First-principles data

We ran MS2 on Cd2LiGe (cadmium lithium germanide) (F-43m) and found that its near-Fermi-level density of states (DOS, window half-width ≈ 0.2 eV) is 0.401 states/eV per atom and its mean carrier speed at the Fermi energy is 9.270 10⁵ m/s.
We ran WC on Cu3S2 (copper sulfide) (P4mm) and found that its formation energy per atom is -0.18 eV per atom.
When TaNbC2 (tantalum niobium carbide) (P-6m2) ((0001) in-plane biaxial strain of +1.6%) is calculated with PET-OMat-S (machine-learned potential), the volume is 13.6 Å³/atom.
We ran PBE on HfZrO4 (I41/a) (-0.5% uniaxial strain along [001]) and found that its strain averaged over the two transverse directions is 0.049 %.
We ran PBE+U on ZnCuRh4O8 (zinc copper rhodium oxide) (F-43m) ((111) in-plane biaxial strain of -1.2%) and found that its volume is 11.1 Å³/atom.
We ran PBEsol on CdZnS2 (cadmium zinc sulfide) (P3m1) and found that its minimum optical phonon frequency ω_min at the Γ point (imaginary modes negative) is 53.83 cm⁻¹.
We ran PBEsol on LN (Pna21) and found that its formation energy per atom is -2.65 eV per atom. Experiment gives LiNbO3 (rhombohedral, R3c) a formation enthalpy of -1342 kJ/mol (powder, 298 K, oxide melt solution calorimetry with thermochemical cycle).
We ran LDA on Pb3S2Se (I4/mmm) ((001) in-plane biaxial strain of +1%) and found that its volume is 25.8 Å³/atom.
We ran PBE on Y4Te2Se (R-3m) and found that its near-Fermi-level density of states (DOS, window half-width ≈ 0.2 eV) is 0.909 states/eV per atom.
We ran PBE on TiAg (Pm-3m) (on the lattice of LuAg) and found that its elastic stiffness constant C12 is 20.12 GPa, its elastic stiffness constant C44 is 26.03 GPa, its maximum site-projected spin moment is 0.936 μB and its ν_VRH is 0.299.
When Pd2Ni2SiGe3 (Pm) is calculated with SevenNet-l3i5 (machine-learned potential), the G_H is 26.96 GPa and the E_Hill is 75.75 GPa.
We ran PET-OMAD-S (machine-learned potential) on GeSi2C2Sn (Imm2) (at 9 GPa) and found that its volume is 14.1 Å³/atom.
When Ga2NP (P3m1) is calculated with PBEsol, the bulk modulus is 112 GPa.
We ran MACE-MPA-0 (machine-learned potential) on ScTi4AlN2 (scandium titanium aluminum nitride) (P-6m2) and found that its bulk modulus is 132 GPa.
When B2 PtMn is calculated with r2SCAN (remark: not the ground state), the magnetic moment per atom is 2.28 μ_B/atom.
When WMoS2Se2 (P-3m1) (+0.5% uniaxial strain along [1-100]) is calculated with PBE+D3(BJ) (remark: doubtful: the gap is so narrow that the bands may be inverted), the harmonic average of the effective mass of holes over crystal directions is 1.008 m_e.
When lithium nickel vanadate (Cmcm) (shear strain of +3.6% between the [010] and [100] directions) is calculated with PBE+U, the magnetic moment per atom is 0.29 μ_B/atom.
When Al2AsSb (P3m1) (+1% uniaxial strain along [1-100]) is calculated with PBE+D3, the volume is 26.9 Å³/atom.
When IrPtAgAl (P4mm) is calculated with SevenNet-l3i5 (machine-learned potential), the G_H is 43.28 GPa, the E_Hill is 119.4 GPa, the elastic stiffness constant C11 is 241.4 GPa, the elastic stiffness constant C12 is 120.3 GPa, the elastic stiffness constant C13 is 142.5 GPa and the elastic stiffness constant C33 is 194.9 GPa.
We ran PBE on Mg2Co3Ga9 intermetallic (Cmcm) and found that its cell parameter a is 12.49 angstrom, its cell parameter along the b axis is 7.254 angstrom and its lattice constant c is 9.498 angstrom.
We ran PBE on HfTiSi4 (hafnium titanium silicide) (F222) (ε = +2% along [001], all other strain components zero) and found that its mean nearest-neighbour distance is 2.631 angstrom, its shortest Si nearest-neighbour distance is 2.613 angstrom and its maximum distance from Si to its first-shell neighbors is 3.331 angstrom.
We ran LDA on Sn2SeTe (R-3m) (uniaxial strain ε = +3% along [1-100]) and found that its calculated bandgap is 0.00 eV.
When Ge2BiSb3Te8 (Cm) is calculated with rev-vdW-DF2, the volume is 31.9 Å³/atom.
We ran GLLB-SC on HfSn3S2Se6 (P3m1) ((0001) in-plane biaxial strain of +1.6%) and found that its electron band mass is 0.49 m_e.